First-principles data

Task: estimate the B3PW91 result for RhBiSe (space group P2₁3) (under an applied pressure of 1.5 GPa).
Answer: photon energy at which the absorption coefficient reaches 10 μm⁻¹ 1.698 eV, R at 589 nm 54.88 %, optical constant n at 589 nm 6.269, imaginary refractive index (589 nm) 1.654, optical constant n at 193 nm 1.187 and imaginary refractive index (193 nm) 2.388

Q: What does GAM give for tetragonal double perovskite Sr₂ZnWO₆?
A: The photon energy at which the absorption coefficient reaches 10 μm⁻¹ is 3.503 eV, the R at 589 nm is 17.05 %, the optical constant n at 589 nm is 2.406, the imaginary refractive index (589 nm) is 0.000, the optical constant n at 193 nm is 1.998 and the imaginary refractive index (193 nm) is 0.850.

Q: What does HSE06 give for ScGa₂InN₄ (space group Pmm2)?
A: The photon energy at which the absorption coefficient reaches 10 μm⁻¹ is 3.979 eV, the R at 589 nm is 16.80 %, the optical constant n at 589 nm is 2.389, the imaginary refractive index (589 nm) is 0.000, the optical constant n at 193 nm is 2.963 and the imaginary refractive index (193 nm) is 1.394.

Task: estimate the HSE06 result for ScAl6GaN8 (space group P3m1) (+2.4% uniaxial strain along [0001]).
Answer: photon energy at which the absorption coefficient reaches 10 μm⁻¹ 4.998 eV, R at 589 nm 13.01 %, optical constant n at 589 nm 2.128, imaginary refractive index (589 nm) 0.000, optical constant n at 193 nm 2.563 and imaginary refractive index (193 nm) 0.538

Q: What does HSE06+D3(BJ) give for Lu₂S₃ (space group Pnma)?
A: The photon energy at which the absorption coefficient reaches 10 μm⁻¹ is 2.754 eV, the R at 589 nm is 26.72 %, the optical constant n at 589 nm is 3.139, the optical constant n at 193 nm is 2.922 and the imaginary refractive index (193 nm) is 2.255.

Q: What does v2-sregTM give for YScO3 (space group Pnma) (+1.5% uniaxial strain along [100])?
A: The photon energy at which the absorption coefficient reaches 10 μm⁻¹ is 5.002 eV, the R at 589 nm is 14.16 %, the optical constant n at 589 nm is 2.207, the imaginary refractive index (589 nm) is 0.000, the optical constant n at 193 nm is 2.603 and the imaginary refractive index (193 nm) is 1.228.

Task: estimate the PBEsol result for α-Ga₂O₃ (space group R-3c) (+6.75% shear, axes [11-20] and [1-100]).
Answer: photon energy at which the absorption coefficient reaches 10 μm⁻¹ 4.136 eV, R at 589 nm 13.58 %, optical constant n at 589 nm 2.167, imaginary refractive index (589 nm) 0.000, optical constant n at 193 nm 2.661 and imaginary refractive index (193 nm) 0.504
Measurements on Ga2O3 (R-3c) find a refractive index of 2.01 (film, 269 nm, at 633 nm, spectroscopic ellipsometry).

Q: What does sX-LDA give for Th4N2As2SO (space group C222)?
A: The photon energy at which the absorption coefficient reaches 10 μm⁻¹ is 1.486 eV, the R at 589 nm is 35.47 %, the optical constant n at 589 nm is 3.788, the imaginary refractive index (589 nm) is 0.747, the optical constant n at 193 nm is 1.678 and the imaginary refractive index (193 nm) is 1.706.

Q: What does r2SCAN give for Sr2AgO2I (space group R-3m) (on the lattice of Sr2AgO2Br)?
A: The photon energy at which the absorption coefficient reaches 10 μm⁻¹ is 3.446 eV, the R at 589 nm is 13.68 %, the optical constant n at 589 nm is 2.174, the imaginary refractive index (589 nm) is 0.000, the optical constant n at 193 nm is 2.399 and the imaginary refractive index (193 nm) is 0.975.

Task: estimate the PBEsol result for W3MoO12 (space group I4mm) (+1.2% uniaxial strain along [100]).
Answer: photon energy at which the absorption coefficient reaches 10 μm⁻¹ 1.863 eV, R at 589 nm 22.43 %, optical constant n at 589 nm 2.690, optical constant n at 193 nm 1.481 and imaginary refractive index (193 nm) 0.764

Task: estimate the TASK result for InS (space group Pnnm) (+2.25% shear, axes [010] and [100]).
Answer: photon energy at which the absorption coefficient reaches 10 μm⁻¹ 2.843 eV, R at 589 nm 22.73 %, optical constant n at 589 nm 2.823, imaginary refractive index (589 nm) 0.000, optical constant n at 193 nm 2.085 and imaginary refractive index (193 nm) 1.776

Task: estimate the r2SCAN50 result for thortveitite-type Sc₂Ge₂O₇ (space group C2/m) (under an applied pressure of 6 GPa).
Answer: photon energy at which the absorption coefficient reaches 10 μm⁻¹ 10.24 eV, R at 589 nm 6.187 %, optical constant n at 589 nm 1.662, imaginary refractive index (589 nm) 0.000, optical constant n at 193 nm 1.772 and imaginary refractive index (193 nm) 0.000
In the lab, Sc2Ge2O7 (C2/m) at ambient pressure shows a refractive index of 1.847.